First-principles data

Q: What does DFT (PBE) give for ordered Si0.5Ge0.5 [Cm, monoclinic] (-1.6% (010) biaxial strain)?
A: The energy relative to the unstrained cell is 6.323 meV/atom and the mean in-plane stress, positive in tension is -2.895 GPa.

Task: estimate the DFT (PBEsol) result for Bi2TeO6 [R-3, rhombohedral].
Answer: volume 15 Å³/atom

Q: What does GFN1-xTB (tight binding) give for ordered Si0.5Ge0.25Sn0.25 [Cm, monoclinic]?
A: The volume is 25 Å³/atom.

Q: What does DFT (r2SCAN) give for a 2D sheet of MgP2SnS6?
A: The mean electron mass is 0.67 m_e.

Q: What does PET-MAD-S 1.6 (machine-learned potential) give for ordered ReSSe0.25Te0.75 [Pm, monoclinic] (remark: doubtful: it includes the strain energy of another functional's geometry)?
A: The energy of formation is -0.2 eV/atom.

Q: What does DFT (PBE) give for NiLiOS [P3m1, trigonal]?
A: The volume is 12 Å³/atom.

Task: estimate the PBE+D3(BJ) result for Be2SbI [P3m1, trigonal].
Answer: volume 24 Å³/atom

Task: estimate the MACE-MPA-0 (machine-learned potential) result for Lu2InGaO6 [P-6m2].
Answer: elastic constant C44 84.61 GPa

Task: estimate the DFT (PBE) result for ordered Ga0.5Sc0.5N [Pmc21, orthorhombic].
Answer: density 4.513 g/cm³, mean distance to the nearest neighbour 2.003 Å, lattice constant a 3.383 Å, lattice constant b 5.944 Å, lattice constant c 5.223 Å and mean distance from the Sc site to its 4 nearest neighbours 2.105 Å

Q: What does revTPSS give for Ba2FeNbO6 [P4/mmm] (P4/mmm order with 67% unlike pairs)?
A: The density of states within about 0.4 eV of the Fermi level is 0.183 states/eV per atom, the spin polarisation near the Fermi level is -49.22 % and the largest spin moment on one atom is 3.816 μB.

Task: estimate the DFT (PBEsol) result for Ru2AuGa [P4/mmm].
Answer: energy of formation 0.1 eV/atom

Q: What does SevenNet-l3i5 (machine-learned potential) give for PbTiSr2O6 [P4/mmm, tetragonal]?
A: The lowest optical phonon at the zone centre (negative if imaginary) is -327.9 cm⁻¹.

Experiment gives unstrained TiBaO3 (P4mm) a highest zone-centre phonon of 515 cm⁻¹ (single crystal, Raman).
Q: What does SevenNet-0+D3(BJ) (machine-learned potential) give for tetragonal TiBaO3 [P4mm, tetragonal] (uniaxially strained by +1.2% along [001]) (remark: without LO-TO splitting)?
A: The top optical phonon is 568 cm-1.

Task: estimate the DFT (PBE) result for GaPdMn [P-62m, hexagonal].
Answer: volume 15 Å³/atom

Task: estimate the PET-OMAD-S (machine-learned potential) result for delta2-MoN (+0.75% (11-20) biaxial strain).
Answer: energy relative to the unstrained cell 2.259 meV/atom and mean in-plane stress, positive in tension 4.793 GPa

Q: What does DFT (PBE) give for Zn6SSe3Te2 [P3m1, trigonal]?
A: The elastic constant C13 is 29.52 GPa, the elastic constant C33 is 100.8 GPa and the elastic constant C44 is 22.05 GPa.

Q: What does DFT (r2SCAN) give for α-Zr [P63/mmc, hexagonal] (-2.4% (0001) biaxial strain)?
A: The lowest optical phonon at the zone centre (negative if imaginary) is 82.65 cm⁻¹.

Experimentally, In6Se7 (P21) has a volume of 25.55 Å³/atom (diffraction).
Q: What does DFT (PBEsol) give for In6Se7 [P21/m, monoclinic]?
A: The volume is 25 Å³/atom.

Task: estimate the DFT (PBE) result for HgZnGa4S8 [C2] (at 3 GPa).
Answer: longest distance from S to its first shell of neighbours 2.532 Å and change in volume -6.201 %

In experiments on NiCO3 (R-3c), the ordered moment is 1.9 μB (for Ni, at 4.5 K, by neutron diffraction, on a powder).
Task: estimate the mBJ result for calcite-type NiCO3 (+1% (0001) biaxial strain).
Answer: largest spin moment on one atom 1.826 μB

As measured, Bi2Se3 (R-3m) at ambient pressure has a volume of 28.38 Å³/atom (diffraction).
Task: estimate the optB88-vdW result for rhombohedral Bi2Se3 (external pressure of 6 GPa).
Answer: volume 26 Å³/atom

Task: estimate the DFT (PBE) result for ordered Mg0.25Cd0.25Zn0.5O [Amm2, orthorhombic] ((001) biaxial strain, ε∥ = +2.4%, ε⊥ = 0) (remark: doubtful).
Answer: static permittivity 11

Measurements on unstrained MgTe (P63mc) find a volume of 33.00 Å³/atom (diffraction).
Task: estimate the r2SCAN+rVV10 result for wurtzite MgTe [P63mc, hexagonal] (uniaxially strained by +2% along [1-100]).
Answer: volume 34 Å³/atom

Q: What does rVV10 give for Ge2Ga2Te5 [P-3m1] (-1.2% biaxial strain in the (0001) plane) (remark: doubtful)?
A: The energy relative to the unstrained cell is 1.940 meV/atom.

Task: estimate the DFT (PBEsol) result for FeSi-type CoGe (shear strain of +1.8% between the [001] and [110] directions).
Answer: mean distance to the nearest neighbour 2.364 Å, shortest distance from Ge to its first shell of neighbours 2.350 Å and longest distance from Ge to its first shell of neighbours 2.862 Å

As measured, unstrained ZnSe (F-43m) has a refractive index of 2.44 (in the infrared). As measured, unstrained ZnSe (cubic, F-43m) has an electronic permittivity of 5.9.
Task: estimate the DFT (PBEsol) result for hexagonal ZnSe (+3% (0001) biaxial strain) (remark: doubtful).
Answer: mean electronic relative permittivity 7.424 and long-wavelength refractive index (mean over directions) 2.725

Task: estimate the PBE+U result for Mn3Fe4CdO12 [C2/m].
Answer: energy of formation -1.7 eV/atom

Q: What does DFT (PBE) give for HfScN2 [P4/nmm]?
A: The lattice constant a is 3.200 Å, the lattice constant c is 9.058 Å, the density is 9.004 g/cm³ and the mean distance to the nearest neighbour is 2.221 Å.

Q: What does PET-OMAD-S (machine-learned potential) give for GeSc2Se2Te2 [C2] (Imm2 order)?
A: The volume is 25 Å³/atom.

Q: What does DFT (PBEsol) give for Na4MnSiF12 [R-3m]?
A: The largest spin moment on one atom is 2.689 μB.

Task: estimate the DFT (PBEsol) result for TiP-type HfP.
Answer: energy of formation -1.4 eV/atom

Task: estimate the DFT (PBEsol) result for ordered PbSe0.2Te0.8 [R-3m, rhombohedral] (under uniaxial strain of -4.5% in the [11-20] direction, other dimensions fixed).
Answer: mean distance to the nearest neighbour 3.100 Å, shortest distance from Pb to its first shell of neighbours 3.002 Å and longest distance from Pb to its first shell of neighbours 3.214 Å